Crystal	Space group	Case	Method	Remark	Result	measured
YPtZnAl2(100) surface	I4mm	10.2 Å slab	DFT-r2SCAN	-	mean distance to the nearest neighbour 2.589 Å; distance between the film's outermost nuclei 8.421 Å; shortest distance between two atoms 2.411 Å	-
Fe8Co2Si(100) surface	C2/m	20.6 Å slab	DFT-r2SCAN	-	net magnetic moment 2.17 μB per atom	-
LiNi2Si(110) surface	Fm-3m	5.8 Å slab	DFT-PBEsol	-	surface energy 1.55 J/m²	-
Ca2Pt2Cd	-	(010) slab, with a thickness of about 9 Å	DFT-PBEsol	-	lattice constant a 4.433 Å; lattice constant b 8.456 Å; mean distance to the nearest neighbour 2.742 Å; height between the outermost atoms 7.892 Å	-
CuHg2GaTeS3	Cm	-	DFT-PBEsol	-	formation energy -0.31 eV per atom	-
cubic Mg2Ge	-	magnesium-site gallium (Ga(Mg)), sublattice concentration 1/32	MVS	doubtful	net spin moment of the cell 0.001 μB; largest spin moment on one atom 0.000 μB	-
SrAl(10-10) surface	P63/mmc	3.9 Å slab	DFT-HSE06	doubtful	density of states within about 0.2 eV of the Fermi level 0.829 states/eV per atom	-
CuZnBi	Cmcm	-	r2SCAN+D3(BJ)	-	lattice constant a 3.204 Å; lattice constant b 19.11 Å; lattice constant c 3.887 Å; density 9.428 g/cm³; mean distance to the nearest neighbour 2.635 Å; mean spacing of the layers 9.556 Å	-
rhombohedral V2O3	-	vanadium-site indium (In(V)), sublattice concentration 1/16	DFT-PBEsol	doubtful: the cells may be in different spin or electronic states, so their differences needn't come from the stated change	spin polarisation near the Fermi level 23.17 %; net spin moment of the cell 9.49 μB	-
RuCu3Zn4	P4/mmm	neutral Cu-on-Ru antisite, 32-atom cell	DFT-r2SCAN	-	density of states within about 0.4 eV of the Fermi level 0.345 states/eV per atom	-
V2MoAl	P42/mmc	molybdenum-site rhenium (Re(Mo)), sublattice concentration 1/8	r2SCAN+rVV10	-	density of states within about 0.4 eV of the Fermi level 1.065 states/eV per atom	-
LaY2Ga3N6	C2	-	PET-OMAD-S (machine-learned potential)	-	formation energy -0.97 eV per atom	-
TaNbPd10Ag4	Cmmm	-	DFT-r2SCAN	-	density 11.72 g/cm³; mean distance to the nearest neighbour 2.752 Å; lattice constant a 5.648 Å; lattice constant b 15.72 Å; lattice constant c 5.648 Å; mean distance from Nb to its 12 nearest neighbours 2.765 Å	-
VRh2Ga(100) surface	I4/mmm	3.9 Å slab	HISS	-	net magnetic moment 0.45 μB per atom	-
KYbS2	-	(11-20) slab, around 8 angstroms thick, outermost potassium swapped out for rubidium	DFT-PBEsol	4f levels left out	electron affinity 2.08 eV	-
HfZr2TiN4	P3m1	-	DFT-r2SCAN	-	lattice constant a 3.117 Å; lattice constant c 10.77 Å	-
Ni3Fe(11-20) surface	R-3m	7.4 Å slab	DFT-r2SCAN	-	net magnetic moment 1.30 μB per atom	-
In2BPAs2	Imm2	-	SevenNet-0 (machine-learned potential)	doubtful: it relaxed to a cell whose proportions differ from the given one's by over 8%	volume 22.2 Å³ per atom	-
Ga6AlAsSb6	R3m	-	WC	-	density of states within about 0.4 eV of the Fermi level 0.048 states/eV per atom	-
Au8CdInSb6	Immm	-	PET-OMat-S (machine-learned potential)	-	formation energy -0.06 eV per atom	-
Sc2GaAlN4	Pm	neutral native aluminum interstitial (Al(i)), 32-atom supercell, elemental reference states	DFT-r2SCAN	-	formation energy 3.89 eV	-
V2Al3(110) surface	P4132	9.4 Å slab	DFT-r2SCAN	-	calculated band gap 0.00 eV	-
TaNbCrRu(110) surface	P4mm	10.9 Å slab	DFT-r2SCAN	doubtful: the cells may be in different spin or electronic states, so their differences needn't come from the stated change	distance between the film's outermost nuclei 8.864 Å; shortest distance between two atoms 2.499 Å	-
Yb2CN2O2	P-3m1	-	DFT-r2SCAN	-	lattice constant a 3.644 Å; lattice constant c 8.155 Å	a = 3.641 Å (powder X-ray diffraction)